LuBiAl₂O₆ (space group R3, #146)
functional: SevenNet-0 (machine-learned potential)
isotropic aggregate VS: 3.223 km s⁻¹
θD from the mean sound velocity: 482.4 K

MoSe₂, substitutional Nb impurity at the Mo site in a sheet, 25% Nb-doped
functional: PBEsol
vertical distance between the top and bottom atoms: 3.368 Å
average of the 6 shortest interatomic distances from the doping site: 2.559 Å
areal strain based on area per atom: 1.746 %

Bi2InSbTe6, sheet
functional: LDA
computed largest energy gap near the Fermi level: 0.287 eV
computed energy separation between the highest filled and lowest empty states: 0.287 eV

α-PbF2 (space group Pnma), (010) surface, 7.7 Å film
functional: HSE06@PBE
CBM depth below vacuum: 1.89 eV

Ge3Si (space group R3m), Sb substituting for Si, 1 in 7
functional: MACE-MPA-0 (machine-learned potential)
ΔE_sub: 0.33 eV

NaH (space group Fm3̄m, #225), substitutional Cd impurity at the Na site, 1 out of 16
functional: PBEsol
a-axis lattice constant: 4.785 Å
average of the 6 shortest interatomic distances from the doping site: 2.297 Å
ΔV_atom/V_atom: -0.365 %

(100)-oriented ordered Ga₀.₈Al₀.₂P surface (space group Imm2, #44), film 3.9 angstroms in thickness
functional: PBE0@PBE
IP: 6.52 eV

ScAlCl₆ (space group R3̄, #148), substitutional Hg impurity at the Al site, 1 out of 4
functional: PBEsol
remark: doubtful: it includes the strain energy of another functional's geometry
ΔE_sub: 5.00 eV

(110)-oriented IrPd surface (space group P4/mmm, #123), film 5.8 angstroms in thickness
functional: PBE
near-Fermi-level density of states (DOS, window half-width ≈ 0.2 eV): 1.702 states/eV per atom

HfTa₂Ge₄Si₂ (space group P2, #3)
functional: PET-OMat-S (machine-learned potential)
formation energy from the elements: -0.34 eV atom⁻¹

Al₃P₂As (space group C222, #21)
functional: PBEsol
formation energy from the elements: -0.52 eV atom⁻¹

Sc₃Zn₂InO₈ (space group Cm, #8), neutral Zn vacancy (site 1 of 2), 28 atoms per supercell, pure elements as reference
functional: r²SCAN
remark: doubtful: it includes the strain energy of another functional's geometry
formation energy: 6.21 eV

MoSi2C3 (space group P3m1), In substituting for Si (site 4 of 4), 25% In
functional: PBEsol
near-Fermi-level density of states (DOS, window half-width ≈ 0.4 eV): 0.352 states/eV per atom

BiSbSe3 (space group Pnma), (100) surface, 11.6 Å film
functional: HSE06@PBE
computed direct band gap: 1.573 eV

(010)-oriented Pb₂SnSe₂Te surface (space group Imm2, #44), film 9.3 angstroms in thickness
functional: PBEsol
surface energy: 0.24 J/m^2

γ-GaSe, nanosheet, 4-layer
functional: PBE+D3(BJ)
computed direct band gap: 1.130 eV
lab value: GaSe (R3m): band gap 3.5 eV (film, doped, 1 layer, 77 K, Scanning tunnelling spectroscopy)

(100)-oriented RbZrFeAs₂ surface (space group I4̄m2, #119), film 6.3 angstroms in thickness
functional: MACE-MPA-0 (machine-learned potential)
surface energy: 0.79 J/m^2

Ni₂Cu₂N (space group P4/mmm, #123), substitutional Al impurity at the Cu site, 8.33% Al-doped
functional: PBEsol
a-axis lattice constant: 3.782 Å
c: 3.638 Å
average of the 2 shortest interatomic distances from the doping site: 1.976 Å
ΔV_atom/V_atom: 0.556 %

Na₂AgBi₃S₆ (space group P1̄, #2), neutral Bi vacancy (site 1 of 2), 24 atoms per supercell, pure elements as reference
functional: RPBE
remark: doubtful: it includes the strain energy of another functional's geometry
formation energy: 2.75 eV

Y₃AlN₄ (space group P4̄3m, #215)
functional: r²SCAN
a-axis lattice constant: 5.041 Å

(100)-oriented NbMo surface (space group Cmmm, #65), film 12.8 angstroms in thickness
functional: PBEsol
mean nearest-neighbour (NN) spacing: 2.694 Å
film thickness measured between the outermost atomic centers: 11.11 Å
minimum nearest-neighbour distance: 2.616 Å

Mg₂CdZn₃O₆ (space group R3, #146)
functional: SevenNet-0 (machine-learned potential)
isotropic aggregate VS: 2.797 km s⁻¹
θD from the mean sound velocity: 398.2 K

SnPtS₂Te₂ (space group Cm, #8), neutral Pt vacancy, 24 atoms/cell
functional: revTPSS
computed energy separation between the highest filled and lowest empty states: 0.000 eV

Sb₂S₃, nanosheet
functional: HSE06+D3(BJ)
IP: 5.70 eV

In₃Ga₃Se₂Te₄ (space group Cm, #8)
functional: PBE+D3(BJ)
formation energy from the elements: -0.34 eV atom⁻¹

PdSeS (space group P2₁/c, #14), neutral H interstitial, 24 atoms/cell
functional: r²SCAN
computed energy separation between the highest filled and lowest empty states: 0.000 eV

iron pyrite (FeS₂), (001) surface, film 8.0 angstroms in thickness
functional: PET-OMat-S (machine-learned potential)
surface energy: 1.00 J/m^2

(100)-oriented Ti₄CN surface (space group I4̄m2, #119), film 8.3 angstroms in thickness
functional: RPBE
computed band-gap energy: 0.00 eV

AlInGa₂Sb₄ (space group Cm, #8)
functional: r²SCAN
remark: doubtful: it includes the strain energy of another functional's geometry
energy of mixing ΔE_mix (reference states: InGaSb₂ and AlGaSb₂, both in space group Cm): 2.076 meV atom⁻¹

ZnGeN₂ (space group R3m, #160), substitutional O impurity at the N site (next to 3 Ge and 1 Zn), 1 out of 14
functional: PBE
ΔE_sub: -1.24 eV

cubic SnO₂ (space group Pa3̄, #205)
functional: rigid-ion Morse (force field)
mean atomic volume: 11.1 A^3/atom
lab value: SnO2 (P42/mnm): volume 11.91 Å³/atom (diffraction)

MnFeCoGa (space group F4̄3m, #216), neutral antisite Fe on the Ga sublattice, 32 atoms/cell
functional: PBEsol
remark: doubtful
mean outward relaxation of the nearest neighbours around the defect: -0.061 Å
maximum host-atom displacement: 0.109 Å